Calculated properties

formula  space group  case  experiment  theory  remark  highest-frequency Γ mode without LO–TO splitting [cm⁻¹]
TaMgO3  #221  -  -  vdW-DF  without LO-TO splitting  615
AlScLa2O6  #123  -  -  PET-OMat-S (machine-learned potential)  without LO-TO splitting  725
CSi3  #156  under uniaxial strain of -0.5% in the [0001] direction  -  DFT (PBE)  without LO-TO splitting  705
GeZrO4  #115  -  GeZrO4 (I41/a): highest zone-centre phonon = 802 cm⁻¹ (powder, Raman spectroscopy)  vdW-DF-cx  without LO-TO splitting  702
germanium(II) selenide  -  free-standing 2D crystal, under an in-plane biaxial strain of +3%  -  DFT (PBEsol)  without LO-TO splitting  246
Ti3NO3  #166  -  -  MACE-MPA-0 (machine-learned potential)  without LO-TO splitting  584
Sb3AlPAs3  Pm  on the lattice of In3AlPAs3  -  PET-OMAD-S (machine-learned potential)  without LO-TO splitting  390
HgCs2Te2  #55  with the lattice vectors of Cs2HgSe2  -  DFT (PBEsol)  without LO-TO splitting  216
CoCs3F6  #225  -  -  SevenNet-0 (machine-learned potential)  not the ground state; without LO-TO splitting  350
rhombohedral bismuth triselenide  #166  +1.6% (0001) biaxial strain, out-of-plane dimension fixed  unstrained Bi2Se3 (R-3m): highest zone-centre phonon = 172.5 cm⁻¹ (Raman)  GFN1-xTB (tight binding)  without LO-TO splitting  204
NbScSr2O6  #123  -  -  MACE-MPA-0 (machine-learned potential)  without LO-TO splitting  759
ZnCu2Ni  #123  under uniaxial strain of -1.5% in the [001] direction  -  DFT (PBE)  without LO-TO splitting  247